Compound, Space group, Case, Theory, Remark, Result, observed
rhombohedral NaBiS2, "R3m, no. 160", -, DFT (PBEsol), -, elastic tensor component C13 21.12 GPa; elastic tensor component C33 78.83 GPa; elastic tensor component C44 9.62 GPa; Hill-averaged Poisson ratio 0.314; polycrystalline longitudinal sound velocity 3.626 km/s; transverse elastic wave velocity in the polycrystal 1.888 km/s, -
monoclinic MgZnBiSbN4, "Pc, no. 7", -, DFT (r2SCAN), -, a-axis lattice constant 5.572 Å; b-axis lattice constant 5.838 Å; unit cell dimension c 9.175 Å; D_calc 6.668 g/cm^3; average nearest-neighbor distance 2.056 Å; angle between the a and c axes of the conventional cell 127.3 deg, -
monoclinic FePd2Co2Pt4, "Cm, no. 8", -, BEEF-vdW, -, "near-Fermi-level density of states (DOS, window half-width ≈ 0.2 eV) 0.904 states/eV per atom; spin polarisation in the vicinity of the Fermi level -43.38 %; largest local magnetic moment (spin contribution) 3.077 Bohr magnetons", -
stannite Cu2HgGeS4, "I-42m, no. 121", +2% biaxial (100) strain at constant perpendicular cell length, DFT (r2SCAN), -, "theoretical direct gap Eg,dir 0.190 eV", "unstrained Cu2HgGeS4 (high-temperature orthorhombic, Pmn21): band gap = 1.6 eV"
orthorhombic TaRh2, "Immm, no. 71", using the TaPd2 cell parameters, vdW-DF-cx, -, "near-Fermi-level density of states (DOS, window half-width ≈ 0.2 eV) 1.155 states/eV per atom; average vF 2.980 10⁵ m/s", -
tetragonal Fe4Pt3Ni, "I4/mmm, no. 139", -, DFT (r2SCAN), -, "near-Fermi-level density of states (DOS, window half-width ≈ 0.2 eV) 0.574 states/eV per atom; spin polarisation in the vicinity of the Fermi level -53.10 %; largest local magnetic moment (spin contribution) 3.099 Bohr magnetons", -
cubic Li3SO4F, "P-43m, no. 215", -, DFT (r2SCAN), -, cell volume per atom 9.9 Å³ per atom, -
hexagonal TlSb2, "P6/mmm, no. 191", -, DFT (LDA), doubtful, average vF 10.34 10⁵ m/s, -
PtCu, Cmmm, -, DFT (r2SCAN), -, enthalpy of formation -0.13 eV per atom, -
Mn2CoPt2Pd3, Amm2, at 10 GPa, PBEsol+DMFT, -, largest paramagnetic-state d-shell local moment at long times 3.788 Bohr magnetons; largest unscreened (instantaneous) d-shell local moment 3.914 Bohr magnetons, -
orthorhombic MoIrSi, "Pnma, no. 62", using the MoCoSi cell parameters, HSEsol+SOC, -, theoretical bandgap energy 0.00 eV, -
Cu6AlSn, P-6m2, on the lattice of Cu6InSn, DFT (PBEsol), -, theoretical bandgap energy 0.00 eV, -
PbHfS3, R3c, -, hybrid DFT (HSE06), -, cell volume per atom 23.8 Å³ per atom, PbHfS3 (Pnma): volume = 23.40 Å³/atom (diffraction)
monoclinic SrCd2Cl6, "C2/m, no. 12", -, DFT (r2SCAN), -, enthalpy of formation -1.79 eV per atom, -
anatase TiO2, "I41/amd, no. 141", -, HSE03, -, "theoretical direct gap Eg,dir 3.700 eV", smallest direct gap = 3.5 eV (anatase)
tetragonal HfTa7, "P4/mmm, no. 123", -, DFT (r2SCAN), -, theoretical bandgap energy 0.00 eV, -
Mg5Sn3, P4/mmm, on the lattice of Cd5Sn3, r2SCAN-L, -, "near-Fermi-level density of states (DOS, window half-width ≈ 0.2 eV) 0.453 states/eV per atom", -
pyrochlore Bi2Ir2O7, -, -1.5% (111) biaxial strain, DFT (PBEsol), -, cell volume per atom 12.3 Å³ per atom, -
tetragonal V7Ru, "I4/mmm, no. 139", -, SOGGA11, -, theoretical bandgap energy 0.00 eV, -
tetragonal La2Ni3MnSn4, "P-4m2, no. 115", -, hybrid DFT (HSE06), not the ground state, enthalpy of formation -0.61 eV per atom, -
V5C4N, R-3m, -, DFT (PBEsol), -, bulk modulus K 330 GPa, -
Ta5WMo6, Immm, -, SevenNet-l3i5 (machine-learned potential), -, Hill-averaged shear modulus GH 57.31 GPa; VRH Young's modulus 159.1 GPa; Hill-averaged Poisson ratio 0.388; polycrystalline longitudinal sound velocity 4.775 km/s; transverse elastic wave velocity in the polycrystal 2.045 km/s; Debye temperature ΘD from the average sound velocity 268.6 K, -
SiC, P-4m2, -, hybrid DFT (HSE06), -, "near-Fermi-level density of states (DOS, window half-width ≈ 0.2 eV) 0.167 states/eV per atom", -
rhombohedral SbN9, "R-3, no. 148", at p = 1 GPa, evGW0@r2SCAN, -, theoretical bandgap energy 4.98 eV, -